According to DFT (r2SCAN), a neutral Au-on-Y antisite (Au_Y) in Al₄AuPt₃Y₂ in P4̄m2, #115 (30-atom cell) has a mean outward shift of the defect site's first shell of neighbours of -0.016 Å and a largest shift of a host atom of 0.073 Å.

According to MS-PBEl, Ga₂SSeTe in Cc, #9 has a median energy of the optical transitions of 5.252 eV.

According to evGW@r2SCAN, Si substituting for Ge in LiScPtGe in F-43m (1 in 8) has a computed widest gap near the Fermi level of 1.397 eV and a computed gap between filled and empty levels of 1.397 eV.

According to DFT (r2SCAN), Al₃CoLa₃Sn₂ in P31m, #157 has a lattice constant a of 7.496 Å and a lattice constant c of 4.504 Å.

According to OFR2, a neutral Co vacancy defect (v_Co) in B₂CoIrSc in I4̄m2, #119 (25-atom cell) has a density of states within about 0.4 eV of the Fermi level of 0.439 states/eV per atom.

At the optB88-vdW level, Br substituting for Te in La4SbAs2Te in P2/m (1 in 4) shows a density of states within about 0.4 eV of the Fermi level of 0.326 states/eV per atom.

According to DFT (r2SCAN), a neutral Si-on-Ge antisite (Si_Ge) (next to 1 C) in CGe₃Si₂ in P3m1, #156 (54-atom cell, from the pure elements) has a defect formation energy of -0.47 eV.

At the DFT (r2SCAN) level, the (101̄0) surface plane of As₂Cs₅Cu in R3̄m, #166 (8.8 Å film) shows a work function of 1.44 eV.

According to DFT (r2SCAN), the (112̄0) surface plane of InSnY in P3m1, #156 (4.6 Å film) has a density of states within about 0.2 eV of the Fermi level of 0.605 states/eV per atom.

According to hybrid DFT (HSE06), AgCu in P4/nmm, #129 has a density of states within about 0.2 eV of the Fermi level of 0.231 states/eV per atom.

At the DFT-PBEsol level, a neutral La vacancy defect (v_La) in LaRbS₂ in R3̄m, #166 (28-atom cell, from the pure elements) shows a defect formation energy of 10.23 eV.

At the DFT-PBEsol level, a (110) surface slab of Pd₂Pt₃ (about 8 Å thick ({100} on the underlying cubic axes)) shows a density of states within about 0.2 eV of the Fermi level of 1.747 states/eV per atom.

According to hybrid DFT (HSE06), a S substitutional on O (S_O) in magnesium metagermanate ilmenite (16.7% S) has a computed widest gap near the Fermi level of 4.503 eV and a computed gap between filled and empty levels of 4.503 eV. Experimentally, undoped MgGeO3 (Pbca) has an optical gap of 5.68 eV (polycrystal, 295 K, diffuse reflectance).

According to PBEsol+DMFT, CoNiCuAl in F-43m has a computed band gap of 0.00 eV.

According to hybrid DFT (HSE06), an As substitutional on Sn (As_Sn) (next to 2 Si and 2 Sn) in GeSi₁₁Sn₂ in P1, #1 (1 in 4) (remark: doubtful: it includes the strain energy of another functional's geometry) has a substitution energy of -0.23 eV.

According to r2SCAN+D3(BJ), a neutral Ga vacancy defect (v_Ga) in Ga₂Mg₂S₅ in P3̄m1, #164 (36-atom cell) (remark: doubtful) has a largest spin moment on one atom of 1.321 μB.

According to r2SCAN+SOC, Cu₂LaS₂Te₂Y in Pc, #7 has an energy of formation of -1.43 eV/atom.

At the hybrid DFT (HSE06) level, SrZrSe3 in Pnma shows a lattice constant a of 9.014 Å, a lattice constant b of 3.977 Å, a lattice constant c of 14.55 Å, a density of 5.295 g/cm³, a mean distance to the nearest neighbour of 2.751 Å and a shortest distance between two atoms of 2.578 Å.

According to hybrid DFT (HSE06), a neutral Fe vacancy (site 1 of 5) in MnFe8Pt2Pd in Pm (24-atom cell) (remark: not the ground state) has a density of states within about 0.4 eV of the Fermi level of 0.352 states/eV per atom, a spin polarisation near the Fermi level of -46.00 %, a net spin moment of the cell of 56.61 μB and a largest spin moment on one atom of 3.945 μB.

According to DFT-PBEsol, a C substitutional on N (C_N) (next to 4 Cr, 1 Mo and 1 Ta) in CrMo₂N₂Ta in P4mm, #99 (1 in 8) has a density of states within about 0.4 eV of the Fermi level of 0.546 states/eV per atom, a spin polarisation near the Fermi level of 21.70 %, a net spin moment of the cell of 6.856 μB and a largest spin moment on one atom of 1.754 μB.

According to TASK, Hg substituting for Ga in YPd8Ga4 in C2/m (1 in 8) has a density of states within about 0.4 eV of the Fermi level of 0.354 states/eV per atom.

According to DFT (r2SCAN), a neutral Ni-on-Cu antisite (Ni_Cu) in Co₃CuNi₃ in P6₃/m, #176 (28-atom cell) has a density of states within about 0.4 eV of the Fermi level of 0.929 states/eV per atom, a spin polarisation near the Fermi level of -68.73 %, a net spin moment of the cell of 32.55 μB and a largest spin moment on one atom of 2.009 μB.

At the DFT-PBEsol level, Ti substituting for Nb in Ta2NbW5 in P-4m2 (1 in 4) shows a density of states within about 0.4 eV of the Fermi level of 0.594 states/eV per atom.

At the vdW-DF-cx level, the (010) surface of La3Pt4Ge2 in C2/m (6.5 Å film) shows a work function of 3.42 eV.